{"compound": "Pt4Pd3Si", "space_group": "I4/mmm", "method": "HSE06", "volume [Å³ per atom]": 14.6}
{"compound": "Rb2YbCl4", "space_group": "I4/mmm", "method": "HSE06", "volume [Å³ per atom]": 34.9}
{"compound": "Ca6Sn2NF", "space_group": "Fm-3m", "method": "SevenNet-0 (machine-learned potential)", "volume [Å³ per atom]": 23.8}
{"compound": "Lu2PdAg", "space_group": "#123", "system": "+1% strain applied along the [110] axis", "method": "PBEsol", "volume [Å³ per atom]": 20.6}
{"compound": "NaMoTl2F6", "space_group": "Fm-3m", "system": "+1% biaxial strain in the (111) plane", "method": "r2SCAN+rVV10", "volume [Å³ per atom]": 15.7, "experimental value": "unstrained NaMoTl2F6 (Fm-3m): volume 16.17 Å³/atom (diffraction)"}
{"compound": "BaRuRhP2", "space_group": "#119", "method": "r2SCAN-L", "volume [Å³ per atom]": 20.0}
{"compound": "BaS2", "space_group": "#140", "system": "biaxially strained by +0.5% in the (001) plane", "method": "PET-OMAD-S (machine-learned potential)", "volume [Å³ per atom]": 26.8, "experimental value": "unstrained BaS2 (C2/c): volume 29.04 Å³/atom (diffraction)"}
{"compound": "MgCN2", "space_group": "R-3m", "system": "-0.5% uniaxial strain along [0001]", "method": "PBEsol", "volume [Å³ per atom]": 10.8}
{"compound": "InGaAl2O6", "space_group": "R3m", "method": "AM05", "volume [Å³ per atom]": 10.4}
{"compound": "W5Ru3", "space_group": "#6", "method": "PBEsol", "volume [Å³ per atom]": 15.0}
{"compound": "ordered Ga0.75Al0.25As0.5Sb0.5", "space_group": "#25", "method": "PBEsol", "volume [Å³ per atom]": 25.6}
{"compound": "Zr2PbAsTe2", "space_group": "#115", "method": "vdW-DF3-opt1", "volume [Å³ per atom]": 23.6}